First-principles data

CsCu3CdF12 in R-3m | r²SCAN | atomic volume: 16 A^3/atom
ScTc in Pm-3m, no spin | r²SCAN | atomic volume: 17 A^3/atom
Cs2MnF5 in P4/mmm | r2SCAN+U | atomic volume: 22 A^3/atom
CrNbO8V2 in Cm, #8 | r2SCAN+U | atomic volume: 10 A^3/atom
CaO4Pt2 in P4_2/mmc, #131 | r2SCAN+rVV10 | atomic volume: 13 A^3/atom
Cs2S in P4_2/mnm, #136 | r2SCAN+rVV10 | atomic volume: 53 A^3/atom; vs measured: Cs2S (Pnma): volume = 39.93 Å³/atom (diffraction)
LaPd5 in P6/mmm | r²SCAN | atomic volume: 18 A^3/atom; vs measured: volume = 17.97 Å³/atom (diffraction)
C2CoLiN4 in Pnnm, #58 | r²SCAN | atomic volume: 9 A^3/atom
MgRh3 in I4/mmm, #139 | r²SCAN | atomic volume: 14 A^3/atom
KLaNaO5Ta in P4/nmm, #129 | r2SCANh | atomic volume: 15 A^3/atom
Sc3Si8Zr in Pmm2, #25 | r²SCAN | atomic volume: 17 A^3/atom
AlZnZr in Imma, #74 | r²SCAN | atomic volume: 17 A^3/atom